DFT results

## ordered Zr₀.₅Ti₀.₅O₂(100) surface (P-42₁m), thickness t = 11.8 Å
DFT-PBEsol results
computed bandgap energy: 2.65 eV
measured: bulk Zr0.5Ti0.5O2 (alloy, Pbcn): band gap = 3.65 eV (diffuse reflectance at room temperature)

## Fe₃Ni(0001) surface (R-3m), thickness t = 6.5 Å
HISS results
computed bandgap energy: 0.00 eV

## Zr2N2O (C2/m)
DFT-r2SCAN results
computed bandgap energy: 2.11 eV

## Co3Al4 (R-3m), (10-11) surface, 6.8 Å film
DFT-HSE06 results
computed bandgap energy: 0.00 eV

## Ca₃Mg₂Al, (110)-cut slab, thickness t ≈ 11 Å
DFT-r2SCAN results
computed bandgap energy: 0.00 eV

## SnSiO₃ (Cmcm)
HSE06+D3(BJ) results
remark: doubtful: the gap is so narrow that the bands may be crossed or inverted
computed bandgap energy: 0.11 eV

## ordered Mg₀.₄Zn₀.₆S₀.₈Se₀.₂(100) surface (I-4m2), thickness t = 7.8 Å
DFT-r2SCAN results
computed bandgap energy: 2.98 eV

## Sc3Au2CuZn3 (P-62m), (10-10) surface, 6.1 Å film
DFT-r2SCAN results
computed bandgap energy: 0.00 eV

## Co₃LiGa₂ (P4/mmm)
DFT-HSE06 results
computed bandgap energy: 0.00 eV

## Fe₅Rh(100) surface (C2/m), thickness t = 17.2 Å
DFT-HSE06 results
computed bandgap energy: 0.00 eV

## Sc₃GeTe₂(010) surface (Fddd), thickness t = 8.5 Å
DFT (LDA) results
computed bandgap energy: 0.00 eV

## Tl₂PdClBr₃(010) surface (Amm2), thickness t = 15.2 Å
DFT-HSE06 results
computed bandgap energy: 2.24 eV

## AgIBr₂(100) surface (C2/m), thickness t = 11.0 Å
r2SCAN+D4 results
computed bandgap energy: 0.83 eV

## Cs₂PdH₄ (P4₂/mnm)
DD-PBE0 results
computed bandgap energy: 5.62 eV

## Ba₄Ag₂N, (010)-cut slab, with a thickness of about 12 Å, orientation given in the ordered crystal's own axes
HISS results
computed bandgap energy: 0.00 eV

## AlB2-type ScB2 (P6/mmm)
DFT-HSE06 results
computed bandgap energy: 0.00 eV
measured: band gap = 0 eV (a metal, no gap)

## Ag₂S₃(010) surface (Fdd2), thickness t = 12.3 Å
HISS results
computed bandgap energy: 2.87 eV

## CoPt₂Ni(11-20) surface (R-3m), thickness t = 12.0 Å
DFT-HSE06 results
computed bandgap energy: 0.00 eV

## Ba₂HfO₄(001) surface (I4/mmm), thickness t = 6.7 Å
HSE06@PBE results
remark: doubtful: the cell, or its vacuum, may be too small for this result
computed bandgap energy: 3.89 eV

## Ta₈Rh(100) surface (I4/mmm), thickness t = 9.7 Å
EV93 results
computed bandgap energy: 0.00 eV

## MgScNO (P4/mmm)
DFT-HSE06 results
computed bandgap energy: 2.00 eV

## Ni₂CuAl₄ (R3m)
DFT (LDA) results
computed bandgap energy: 0.00 eV

## AuAsO₄(100) surface (I-4), thickness t = 6.0 Å
TASK results
computed bandgap energy: 2.20 eV

## ScPtNiGa(10-10) surface (P6₃mc), thickness t = 10.8 Å
HISS+SOC results
computed bandgap energy: 0.00 eV

## PbB₂O₃F₂ (P31m), 2D slab, 1 layer thick
DFT-HSE06 results
computed bandgap energy: 5.17 eV

## PdNiAu₂Sn₆ (P2₁/c)
DFT-PBEsol results
computed bandgap energy: 0.00 eV

## Ni₃SnSe₄ (Amm2)
PBEsol+DMFT results
computed bandgap energy: 0.00 eV

## Cu₂CdI₄ (Fmm2)
DFT-HSE06 results
computed bandgap energy: 2.66 eV

## SnCd₂HgS₄ (I-4)
DFT-HSE06 results
computed bandgap energy: 1.57 eV

## NbV₂Ga₂(001) surface (C2/m), thickness t = 4.8 Å
DFT-HSE06 results
computed bandgap energy: 0.00 eV

## HfZrAg(100) surface (I4mm), thickness t = 6.4 Å
r2SCAN+D3(BJ)-ATM+SOC results
computed bandgap energy: 0.00 eV

## V₂Rh₃(110) surface (Immm), thickness t = 6.5 Å
DFT-PBEsol results
computed bandgap energy: 0.00 eV